First-principles data

AuRbTe (Pmma)
functional: r²SCAN
mean electronic permittivity: 6.20
mean static permittivity: 9.0
mean polar phonon: 11 meV
mean phonon: 10 meV

AlGaAsP (R3m)
functional: r²SCAN
elastic constant (C11): 156 GPa
elastic constant (C12): 47.2 GPa
elastic constant (C13): 38.3 GPa
elastic constant (C33): 168 GPa
elastic constant (C44): 44.1 GPa
elastic constant (C14): -13.6 GPa

AuLaO (P4/nmm), free carriers (electrons)
functional: HSE06 + spin-orbit coupling
Seebeck coefficient at 900 K (doping 1e+18 per cm³): -151 μV/K
Seebeck coefficient at 900 K (doping 1e+19 per cm³): -194 μV/K
Seebeck coefficient at 900 K (doping 1e+20 per cm³): -203 μV/K
Seebeck coefficient at 900 K (doping 1e+21 per cm³): -45 μV/K

CuAl2-type NiTa2 (I4/mcm), 600 K
functional: r²SCAN
median free path (heat carriers): 24 nm
median speed (heat carriers): 2.3 km/s
median lifetime (heat carriers): 12 ps

YbRbBr3 (Pnma)
functional: r²SCAN and r²SCAN+rVV10
static permittivity: 7

HgAgPS4 (Pc)
functional: r²SCAN
energy of formation: -0.3 eV per atom

Ge2O3 (R-3), free carriers (electrons)
functional: HSE06 + spin-orbit coupling
highest power factor over relaxation time (300 K): 25 ×10¹⁰ W/(m K² s)
highest power factor over relaxation time (600 K): 46 ×10¹⁰ W/(m K² s)
highest power factor over relaxation time (900 K): 61 ×10¹⁰ W/(m K² s)

Al2BaGe2 (Pnma)
functional: HSE06 + spin-orbit coupling
undoped conductivity over relaxation time (300 K): 8.3 ×10¹⁸ per Ω m s
undoped conductivity over relaxation time (600 K): 11 ×10¹⁸ per Ω m s
undoped conductivity over relaxation time (900 K): 15 ×10¹⁸ per Ω m s

ScBiAg2S4 (P2/m), hole transport
functional: HSE06 + spin-orbit coupling
Seebeck coefficient at 600 K (doping 1e+18 per cm³): 532 μV/K
Seebeck coefficient at 600 K (doping 1e+19 per cm³): 343 μV/K
Seebeck coefficient at 600 K (doping 1e+20 per cm³): 202 μV/K
Seebeck coefficient at 600 K (doping 1e+21 per cm³): 85 μV/K

alpha-GeSe (Pnma), Se 3d5/2 core level
functional: HSE06
binding energy from the valence band top: 53.09 eV

MoVAlO7 (Pnma), 300 K
functional: r²SCAN
frequency below which heat is carried (50%): 85 cm-1
frequency below which heat is carried (90%): 337 cm-1

Hf6Co16Si7 (Fm-3m)
functional: r²SCAN
rms displacement along one axis at 0 K (Hf): 0.029 Å
rms displacement along one axis at 0 K (Co): 0.037 Å
rms displacement along one axis at 0 K (Si): 0.044 Å

strontium molybdate(VI) (P21/c)
functional: r²SCAN
remark: without LO-TO splitting
top optical phonon: 928 cm⁻¹
experiment: SrMoO4 (I41/a): highest zone-centre phonon 888 cm⁻¹ (spontaneous Raman)

hafnium zirconate (I41/a), 300 K
functional: r²SCAN
median free path (heat carriers): 1.4 nm
median speed (heat carriers): 3.5 km/s
median lifetime (heat carriers): 0.34 ps

C40 CrSi2 (P6222)
functional: r²SCAN
mean phonon frequency (Cr): 307 cm-1
mean phonon frequency (Si): 347 cm-1

CoInTeO6 (P312)
functional: r²SCAN+U
rms displacement along one axis at 298 K (Co): 0.053 Å
rms displacement along one axis at 298 K (In): 0.061 Å
rms displacement along one axis at 298 K (Te): 0.050 Å
rms displacement along one axis at 298 K (O): 0.070 Å

RhCuAsO6 (P-31c), 300 K
functional: r²SCAN
median free path (heat carriers): 20 nm
median speed (heat carriers): 3.6 km/s
median lifetime (heat carriers): 4.9 ps

MnYSr2S5 (Cmc21), 600 K
functional: r²SCAN
median speed (heat carriers along the best direction): 1.9 km/s
median lifetime (heat carriers along the best direction): 1.7 ps

AgCoO2 (P63/mmc)
functional: r²SCAN+U
rms displacement at 298 K (Ag, c): 0.065 Å
rms displacement at 298 K (Ag, perpendicular to c): 0.080 Å
rms displacement at 298 K (Co, c): 0.058 Å
rms displacement at 298 K (Co, perpendicular to c): 0.052 Å
rms displacement at 298 K (O, c): 0.066 Å
rms displacement at 298 K (O, perpendicular to c): 0.066 Å

V2ScAgO7 (C2)
functional: r²SCAN
largest shear thickness coupling k2: 4.6 %
largest clamped film e31f: 0.60 C/m²
largest harvesting figure: 2.5 GPa

olivine MgLiAsO4, 300 K
functional: r²SCAN
lattice thermal conductivity within one 100 nm grain (a): 2.0 W/(m K)
lattice thermal conductivity within one 100 nm grain (b): 3.1 W/(m K)
lattice thermal conductivity within one 100 nm grain (c): 2.9 W/(m K)

ZnCa3O4 (Cmmm), hole transport
functional: r²SCAN + spin-orbit coupling
highest power factor over relaxation time (300 K): 25 ×10¹⁰ W/(m K² s)
highest power factor over relaxation time (600 K): 53 ×10¹⁰ W/(m K² s)
highest power factor over relaxation time (900 K): 61 ×10¹⁰ W/(m K² s)

gallium antimonate (I41md)
functional: r²SCAN
strongest Raman line: 667 cm-1
strongest Raman line percent of area: 36
strongest Raman line efficiency: 83 ×10⁻⁹ per cm per sr
total Raman efficiency: 230 ×10⁻⁹ per cm per sr
mean electronic permittivity: 4.08

GaCdPS (R3m)
functional: r²SCAN
highest phonon frequency: 371 cm-1
highest longitudinal phonon frequency at gamma: 371 cm-1
mean phonon frequency: 210 cm-1
Debye temperature of the mean phonon frequency: 403 K
widest phonon gap: 20 cm-1
zero point energy: 39.1 meV/atom